First-principles data

We ran r2SCAN on BeAl2TeSe3 (P1) (remark: doubtful) and found that its hole mass (harmonic mean over directions) is 0.802 m_e.
When In4GeSb2Se (I-42m) is calculated with PBEsol+D3(BJ) (remark: without LO-TO splitting), the highest zone-center phonon frequency is 235 cm-1.
We ran HSE06 on HgNaSbSe4 (I-4) and found that its mean electron effective mass is 0.34 m_e.
We ran MACE-MPA-0 (machine-learned potential) on Ag2BaP2 (I4/mmm) and found that its shear modulus (Hill average) is 36.00 GPa, its Young's modulus (Hill average) is 91.55 GPa, its elastic constant C11 is 118.8 GPa, its elastic constant C12 is 35.05 GPa, its elastic constant C13 is 46.95 GPa and its elastic constant C33 is 105.8 GPa.
When CdBeSe2 (Pmc2_1) is calculated with r2SCAN, the mean electron effective mass is 0.17 m_e.
When SnCu2BeS4 (I-42m) is calculated with PBEsol, the volume is 18 Å³/atom.
When HgPb4STe4 (R-3m) is calculated with PBEsol, the lowest optical phonon at the zone centre (negative if imaginary) is 29.04 cm⁻¹.
We ran LMBJ on Au2SiS3 (Cmc2_1) and found that its mean electron effective mass is 0.55 m_e.
We ran SevenNet-l3i5 (machine-learned potential) on ZnNiV2Ti2 (I-4m2) (remark: doubtful: it relaxed to a cell whose proportions differ from the given one's by over 8%) and found that its volume is 14 Å³/atom.
When TiNiPd2 (P4/mmm) is calculated with RPA@r²SCAN, the energy of mixing from TiNi3 and TiPd3 in the Pm-3m structure is 23.66 meV/atom.
When Pt2P3N (P21) (-4.5% uniaxial strain along [010], other dimensions held) is calculated with PBEsol, the energy relative to the unstrained cell is 39.91 meV/atom and the uniaxial stress, positive in tension is -21.53 GPa.
We ran WC on MgCaPO4F (C2/c) and found that its formation energy is -3.1 eV/atom.
When PbZr3O8 (I-42m) is calculated with PBEsol, the mean electronic relative permittivity is 6.176, the long-wavelength refractive index (mean over directions) is 2.485 and the birefringence (extraordinary less ordinary index) is -0.164.
We ran r2SCAN on In2YbSb2 (P-3m1) (remark: without LO-TO splitting) and found that its highest zone-center phonon frequency is 128 cm-1.
We ran PBEsol+SOC on FeMnB2 (Amm2) (+4.5% (001) biaxial strain) and found that its calculated band gap is 0.0 eV.
We ran MS2 on Cd2Pb2S3Se (R-3m) (remark: doubtful: it includes the strain energy of another functional's geometry) and found that its formation energy is -0.5 eV/atom.
When ZrTe2 (R-3m) (+0.5% biaxial strain in the (0001) plane) is calculated with LDA, the density of states within about 0.2 eV of the Fermi level is 0.301 states/eV per atom, the mean Fermi velocity is 4.439 10⁵ m/s, the energy relative to the unstrained cell is 0.423 meV/atom and the mean in-plane stress, positive in tension is 0.392 GPa.
When RbICl (P-1) is calculated with r2SCAN, the volume is 41 Å³/atom.
We ran LDA on BiSb3Se4Te2 (R3m) and found that its volume is 28 Å³/atom.
When CaMg3C6 (Pm) is calculated with r2SCAN, the mean electronic relative permittivity is 5.378 and the long-wavelength refractive index (mean over directions) is 2.319.
We ran SG4 on SbAl3P4 (P3m1) and found that its volume is 22 Å³/atom.
When Cd3MgSeTe3 (P3m1) is calculated with TASK, the mean electron effective mass is 0.20 m_e.
When chalcostibite CuSbS2 (Pnma) (+3% uniaxial strain along [100]) is calculated with PBEsol (remark: without LO-TO splitting), the highest zone-center phonon frequency is 337 cm-1. As measured, CuSbS2 (orthorhombic chalcostibite, Pnma) has a highest zone-centre phonon of 332 cm⁻¹ (film, Raman spectroscopy).
When WCl6 (tungsten(VI) chloride) (R-3) is calculated with revM11, the calculated band gap is 7.8 eV.
We ran r²SCAN+D3(BJ)-ATM on Sc2CdO4 (R3m) and found that its mean electron effective mass is 0.50 m_e.
When AuInSn (F-43m) is calculated with r2SCAN, the formation energy is -0.2 eV/atom.
When BiTaNa2O6 (R3) (under biaxial strain of +1.6% in the (0001) plane, other dimensions fixed) is calculated with PET-OMat-S (machine-learned potential), the energy relative to the unstrained cell is 5.694 meV/atom and the mean in-plane stress, positive in tension is 4.284 GPa.
When Sc4Gd (I4/mmm) is calculated with r2SCAN, the volume is 26 Å³/atom.
When antiperovskite Sc3InC (Pm-3m) is calculated with PBEsol, the volume is 18 Å³/atom.
When zinc-blende aluminium nitride (-3% [110] uniaxial strain) is calculated with TM, the volume is 10 Å³/atom. Experimentally, unstrained AlN (P63mc) has a volume of 10.43 Å³/atom (diffraction).
When AlCuRh2 (P4/mmm) is calculated with MS2 (remark: doubtful: it includes the strain energy of another functional's geometry), the formation energy is -0.5 eV/atom.
We ran PBEsol on Hg3CdMgS5 (R3m) and found that its elastic constant C33 is 90.29 GPa, its elastic constant C44 is 14.15 GPa, its Poisson's ratio (Hill average) is 0.374, its longitudinal speed of sound in a polycrystal is 3.669 km/s, its transverse speed of sound in a polycrystal is 1.647 km/s and its elastic Debye temperature is 190.1 K.